DFT results

Formula & Symmetry & System & observed & Theory & Remark & Theoretical electronic band gap [eV] \\
\hline
Sr$_3$Ba$_3$As$_4$P$_2$ & P$\bar{6}$2m & - & - & HSEsol & - & 0.86 \\
ZnMg$_4$O$_5$ & I4/m & +1.5% (100) biaxial strain, out-of-plane dimension fixed & - & DD-PBE0 & - & 5.99 \\
Ni$_2$LuSi$_2$ & I4/mmm & -2% [100] uniaxial strain & - & SOGGA & - & 0.00 \\
Al$_2$PSb & R3m & at 2 GPa & - & SOGGA11-X & - & 2.70 \\
CuRbCl$_2$ & C2/m & - & - & HSE06 hybrid DFT & - & 4.77 \\
ThSr$_2$S$_4$ & Cmmm & - & - & DD-RSH-CAM+SOC & - & 4.29 \\
AlPdAu6 & I4/mmm & on the lattice of MgPdAu6 & - & HSE06 hybrid DFT & - & 0.00 \\
ZrHfS$_3$Te & P3m1 & +1.5% (0001) biaxial strain, out-of-plane dimension fixed & - & r2SCAN+D3(BJ) & - & 0.00 \\
ZnIn4P4S & R3m & - & - & DD-PBE0 & - & 1.19 \\
NbFeO$_4$ & Cmmm & - & NbFeO4 (alloy, Pbcn): band gap = 2.08 eV (photoelectrochemical spectral response) & r2SCAN+SOC & not the ground state & 0.74 \\
In$_4$S$_4$TeSe & C2/m & - & - & HISS+SOC & - & 0.65 \\
AlPS$_2$Se$_2$ & P1 & - & - & MS2 & - & 2.26 \\